First-principles data

With DFT (PBEsol), we obtain for ScAlN2 (P-4m2) (-2.4% biaxial strain in the (001) plane) a cell volume per atom of 12.0 Å³/atom.

Calculations on c-BN with PBE+D3 yield a cell volume per atom of 5.9 Å³/atom. As measured, it has a volume of 5.91 Å³/atom (diffraction).

Calculations on zinc-blende CdS (F-43m) (-3.6% biaxial strain in the (001) plane) with DFT (PBE) yield an electron effective mass of 0.12 m₀. In the lab, unstrained CdS (P63mc) shows an electron mass of 0.2 m_e (300 K).

Calculations on B2 ZrRu (Pm-3m) (-3% biaxial strain in the (001) plane) with DFT (PBEsol) yield a frequency of the lowest Γ-point optical mode (negative values denote imaginary frequencies) of 203.0 cm-1, a ρ_ph(300 K) in the ab plane of 6.543 uOhm cm, a c-axis resistivity due to electron-phonon scattering at 300 K of 7.456 uOhm cm, an e-ph coupling constant of 0.219 and a mean free path of electrons at 300 K of 25.39 nm.

Calculations on Ga3P2Sb (Imm2) with DFT (PBEsol) yield a hole effective mass (harmonic mean over directions) of 0.129 m₀.

Calculations on rock-salt AgCl (Fm-3m) (at 4 GPa) with PET-OMAD-S (machine-learned potential) (remark: without LO-TO splitting) yield a maximum zone-center phonon frequency (no LO-TO splitting) of 145 cm-1. Experiment gives AgCl (Fm-3m) at ambient pressure a highest zone-centre phonon of 105 cm⁻¹ (290 K, far-infrared reflection).

With PET-OMAD-S (machine-learned potential), we obtain for wurtzite ZnS (P6_3mc) (at 10 GPa) (remark: without LO-TO splitting) a maximum zone-center phonon frequency (no LO-TO splitting) of 397 cm-1. In the lab, ZnS (F-43m) at ambient pressure shows a highest zone-centre phonon of 278 cm⁻¹ (at 16 K, by Raman scattering).

Calculations on rock-salt PbSe (Fm-3m) (-1% biaxial strain in the (111) plane) with PBE0 yield a computed electronic band gap of 1.16 eV. In experiments on unstrained PbSe (halite, Fm-3m), the band gap is 0.26 eV (298 K).

Calculations on CsNa3F4 (Pm-3m) with DFT (PBE) (remark: doubtful: the cell and its end members may not have kept one structure) yield a mixing enthalpy with respect to Fm-3m CsF and Fm-3m NaF of 230.3 meV per atom.

With DFT (PBEsol), we obtain for wurtzite SiGe (+1.2% biaxial strain in the (0001) plane) a bulk elastic modulus of 74 GPa.

Calculations on cubic double perovskite Ba2MgWO6 with vdW-DF2 yield an electron effective mass of 1.29 m₀.

Calculations on Zn4TeSe3 (P-43m) with DFT (LDA) yield a cell volume per atom of 22.9 Å³/atom.

Calculations on zinc-blende InP (F-43m) (at 2 GPa) with WC yield an electron effective mass of 0.06 m₀. As measured, InP (F-43m) at ambient pressure has an electron mass of 0.077 m_e (conductivity).

With DFT (r2SCAN), we obtain for Ti2WAl5 (P4/mmm) a cell volume per atom of 15.5 Å³/atom.

Calculations on delafossite CuAlO2 (R-3m) (at 8 GPa) with DFT (PBEsol) yield a long-wavelength refractive index n_∞ averaged over polarisation directions of 2.401 and a birefringence (n_e − n_o) of -0.382.

Calculations on GaBAs2 (R3m) (-2.25% biaxial strain in the (0001) plane) with revPBE yield a ΔE vs. the undeformed cell of 11.41 meV per atom and an average of the two in-plane principal stresses (tension taken as positive) of -4.373 GPa.